{"compound": "Al8Cu3Ir", "space_group": "C2, no. 5", "method": "optB88-vdW", "computed energy band gap [eV]": 0.00}
{"compound": "ordered Ga0.25In0.75N", "space_group": "Pm, no. 6", "system": "(001) plane strained biaxially by +1%", "method": "DFT (PBE)", "computed energy band gap [eV]": 0.00}
{"compound": "ScSn3Si4", "space_group": "Pm-3m", "method": "DFT (LDA)", "computed energy band gap [eV]": 0.00}
{"compound": "HfTi3N4", "space_group": "Pm-3m", "method": "r²SCAN+SOC", "computed energy band gap [eV]": 0.00}
{"compound": "NbTaO5", "space_group": "Pmn2_1, no. 31", "system": "-0.5% uniaxial strain parallel to [010]", "method": "WC", "computed energy band gap [eV]": 1.80}
{"compound": "potassium metatantalate", "space_group": "Pm-3m, no. 221", "system": "(001) plane strained biaxially by -1.6%", "method": "rSCAN", "computed energy band gap [eV]": 2.31, "measured": "unstrained KTaO3 (Pm-3m): band gap = 3.6 eV (powder, diffuse reflectance absorption spectroscopy)"}
{"compound": "ordered Al0.75Ga0.25P", "space_group": "P-43m, no. 215", "system": "+0.75% uniaxial strain parallel to [001]", "method": "DFT (PBEsol)", "computed energy band gap [eV]": 1.46}
{"compound": "gallium sesquioxide", "space_group": "R-3, no. 148", "method": "HSE06@PBE", "computed energy band gap [eV]": 4.38, "measured": "Ga2O3 (C2/m): band gap = 4.8 eV"}
{"compound": "Ga3In3Se5Te", "space_group": "Cm, no. 8", "method": "HSEsol", "computed energy band gap [eV]": 1.09}
{"compound": "wurtzite InP", "space_group": "P63mc", "method": "hybrid DFT (HSE06)", "computed energy band gap [eV]": 1.53, "measured": "InP (P63mc): band gap = 1.42 eV (nanostructure, 300 K, photoluminescence)"}
{"compound": "ordered W0.5Mo0.5O3", "space_group": "P2_1/m, no. 11", "system": "under biaxial strain of +3% in the (001) plane, other dimensions fixed", "method": "PBE0@PBE", "computed energy band gap [eV]": 3.84}
{"compound": "Zn2CdSSe2", "space_group": "P3m1, no. 156", "method": "HSE06@PBE", "computed energy band gap [eV]": 2.22}